DFT results

r2SCAN+D4 gives Ga5 P4 Sb1 [I-4, #82] a cell volume per atom of 21 Å^3/atom.

DFT-LDA gives H1 I2 Na1 [I4/mcm, #140] an orientationally averaged effective hole mass (harmonic average) of 0.611 m_0.

OFR2 predicts that C5 Mo1 Nb2 W2 [P3m1, #156] has a theoretical bandgap energy of 0.0 eV.

HISS predicts that La3 S2 Se1 [P-3m1, #164] has a cell volume per atom of 26 Å^3/atom.

DFT-LDA gives Mg1 Rb1 Sb1 [P4/nmm, #129] (at a pressure of 0.5 GPa) a cell volume per atom of 31 Å^3/atom.

SCAN+rVV10 predicts that Cu1 Ga2 Pd1 [P4/mmm, #123] (fixed PdCuAl$_2$ cell) (remark: doubtful) has a mean carrier speed at the Fermi energy of 11.54 10⁵ m/s.

GGA-PBEsol predicts that Cd1 Mg2 Se4 Te2 Zn3 [P1, #1] has a heat of formation of -0.7 eV atom⁻¹.

GGA-PBEsol gives matlockite-type BaFCl (remark: without LO-TO splitting) a top zone-centre optical mode of 283 1/cm.

r²SCAN predicts that Cd1 Cu4 O6 Zn1 [Pmm2, #25] has a cell volume per atom of 11 Å^3/atom.

vdW-DF-cx gives Hf3N4 [C2/m] (-2.25% biaxial strain in the (001) plane) a theoretical minimum direct energy gap of 0.962 eV. Experimentally, unstrained Hf3N4 (I-43d) has a band gap of 1.8 eV (at an unstated temperature, by x-ray absorption and emission).

GGA-PBEsol gives Al1 Co1 Li1 V1 [F-43m, #216] (remark: doubtful: the gap is so narrow that the bands may be inverted) an electron effective mass m* of 0.50 m_0.

GGA-PBEsol gives Cd4 Hg1 Se5 [I-4, #82] a compression modulus of 52 GPa.

PET-OMAD-S (machine-learned potential) predicts that cubic antiperovskite Mg$_3$NSb has a Hill shear modulus of 57.43 GPa, a polycrystalline Young's modulus (Hill) of 140.2 GPa, a second-order elastic constant C$_{11}$ of 139.8 GPa, a second-order elastic constant C$_{12}$ of 55.47 GPa, a second-order elastic constant C$_{44}$ of 70.65 GPa and an ω$_{max}$(Γ) of the simulation cell of 460.0 1/cm.

SevenNet-0 (machine-learned potential) predicts that Bi1 Br6 Cd1 Cs1 [P312, #149] has a cell volume per atom of 44 Å^3/atom.

PET-OMAD-S (machine-learned potential) predicts that Al1 N6 Sc5 [P-3m1, #164] has a Hill shear modulus of 155.0 GPa, a polycrystalline Young's modulus (Hill) of 370.6 GPa, a second-order elastic constant C$_{11}$ of 419.5 GPa, a second-order elastic constant C$_{12}$ of 98.57 GPa, a second-order elastic constant C$_{13}$ of 88.89 GPa and a second-order elastic constant C$_{33}$ of 432.1 GPa.

r²SCAN gives Cl6 Ge1 K2 [I4/m, #87] (applied [100]–[001] shear of +1.5%) (remark: without LO-TO splitting) a top zone-centre optical mode of 315 1/cm.

r²SCAN predicts that Hf1 O8 Si2 Ti1 [C222, #21] (-2.25% uniaxial deformation along [010]) has a ΔE vs. the undeformed cell of 3.809 meV atom⁻¹ and a uniaxial normal stress (compression negative) of -5.068 GPa.

PBEsol on HSE06 bands + SOC gives In1 N1 [F-43m, #216] (-1.6% (001) biaxial strain) (remark: doubtful) a one-third of the trace of the hole mobility tensor at 300 K of 150.1 cm²/(V s), a ⟨μ$_h$⟩ in the strained plane (300 K) of 161.4 cm²/(V s) and a hole drift mobility perpendicular to the plane of strain (T = 300 K) of 127.3 cm²/(V s). When unstrained In1 N1 (wurtzite, P63mc) is measured, the hole mobility is 30 cm²/(V s) (300 K).

HSE predicts that S1 Sc3 Se2 [Cmcm, #63] has a heat of formation of -1.8 eV atom⁻¹.

r²SCAN gives rock-salt SrO [Fm-3m, #225] (+0.75% uniaxial deformation along [001]) a ΔE vs. the undeformed cell of 0.430 meV atom⁻¹ and a uniaxial normal stress (compression negative) of 1.188 GPa.

GGA-PBEsol predicts that Ga1 Ir3 V2 [P4/mmm, #123] has a second-order elastic constant C$_{33}$ of 385.6 GPa, a second-order elastic constant C$_{44}$ of 137.2 GPa, a Poisson's ratio (Voigt–Reuss–Hill average) of 0.301, a polycrystalline longitudinal elastic wave velocity v$_l$ of 5.420 km/s, a speed of sound (shear waves, polycrystal) of 2.890 km/s and a Debye temperature from elastic wave velocities of 403.1 K.

GGA-PBEsol gives Al2InGaPSb3 [Amm2] a lowest Γ-point phonon frequency excluding acoustic modes (imaginary reported as negative) of 26.45 1/cm.

PET-MAD-S 1.6+D3(BJ) (machine-learned potential) predicts that MgBiSbF8 [Cm] has a Hill shear modulus of 24.30 GPa, a polycrystalline Young's modulus (Hill) of 64.17 GPa, an ω$_{max}$(Γ) of the simulation cell of 536.3 1/cm and a Poisson's ratio (Voigt–Reuss–Hill average) of 0.320.

r²SCAN predicts that As2 Cu2 Eu1 Sr1 [P-3m1, #164] has a cell volume per atom of 22 Å^3/atom.

MACE-MPA-0 (machine-learned potential) predicts that Ba1 Mg2 O8 P2 [P-3, #147] has a Hill shear modulus of 24.81 GPa, a polycrystalline Young's modulus (Hill) of 65.80 GPa, a second-order elastic constant C$_{11}$ of 105.0 GPa, a second-order elastic constant C$_{12}$ of 48.33 GPa, a second-order elastic constant C$_{13}$ of 42.76 GPa and a second-order elastic constant C$_{33}$ of 92.50 GPa.

GGA-PBEsol gives F6 Ge1 Li1 Na1 [P312, #149] a second-order elastic constant C$_{33}$ of 43.37 GPa, a second-order elastic constant C$_{44}$ of 16.85 GPa, a Poisson's ratio (Voigt–Reuss–Hill average) of 0.266, a polycrystalline longitudinal elastic wave velocity v$_l$ of 4.240 km/s, a speed of sound (shear waves, polycrystal) of 2.394 km/s and a Debye temperature from elastic wave velocities of 344.4 K.

HSE12 predicts that La3FeRu2Co6 [C2/m] has a density of states within about 0.4 eV of the Fermi energy of 0.435 states/eV per atom, a spin polarization P close to the Fermi level of -19.29 %, a maximum site-projected spin moment of 3.176 μ_B and a ΔH$_{mix}$ relative to LaRuCo$_2$ (R-3m) and LaFeCo$_2$ (R-3m) of 1.323 meV atom⁻¹.

GGA-PBEsol predicts that ScW2B4 [Immm] has a cell volume per atom of 10 Å^3/atom.

PET-OMat-S (machine-learned potential) predicts that Zr2Ir3Cd2 [R-3m] (-2.4% uniaxial strain along [1-100]) (remark: without LO-TO splitting) has a top zone-centre optical mode of 203 1/cm.

HSE predicts that Ga6 N8 Sn1 Zn1 [P-42m, #111] (fixed ZnAl$_6$SnN$_8$ cell) has a theoretical bandgap energy of 2.5 eV.

r²SCAN gives Cd1 Pb1 Se2 [R3m, #160] a cell volume per atom of 34 Å^3/atom.

HSE predicts that As1 Sc1 Se3 [P2$_1$/m, #11] (remark: without LO-TO splitting) has a top zone-centre optical mode of 291 1/cm.